NaErTi$_2$O$_6$ (Pmn2$_1$) by HSE06 (remark: 4f levels left out) => calculated energy band gap 4.1 eV
CuPt-ordered GaAs$_{0.5}$P$_{0.5}$ by HSE06 => calculated energy band gap 1.9 eV; vs lab value: GaAs0.5P0.5 (alloy, F-43m): band gap = 2.0 eV (300 K)